Simulation summary

MgAg2 [Immm], (001) surface, 4.4 Å film | PBE+SOC | computed VBM–CBM gap 0.00 eV
antifluorite sodium selenide | DFT-LDA | computed VBM–CBM gap 2.04 eV
cubic diamond (carbon), (111)-oriented surface, hydrogen-terminated film, 14.4 Å thick | HSE06@PBE | computed VBM–CBM gap 3.32 eV; vs expt.: C (diamond, Fd-3m): band gap 5.47 eV (undoped)
cadmium chloride (CdCl2) [P-4m2] | DFT-LDA | computed VBM–CBM gap 2.62 eV; vs expt.: CdCl2 (R-3m): band gap 6.4 eV (single crystal, near-normal-incidence reflectance)
AgSi4 [Fmmm], (100)-oriented surface, 9.8 Å thick film | GGA-PBEsol | computed VBM–CBM gap 0.00 eV
Hf5GeN8 [R-3m] | r²SCAN | computed VBM–CBM gap 1.08 eV
lead hafnate (PbHfO3) [Pnma] | DFT-LDA | computed VBM–CBM gap 2.62 eV; vs expt.: PbHfO3 (perovskite, Pbam): band gap 3.4 eV (optical measurement)
Ca4Bi2S [Fmmm] | GGA-PBEsol | computed VBM–CBM gap 0.56 eV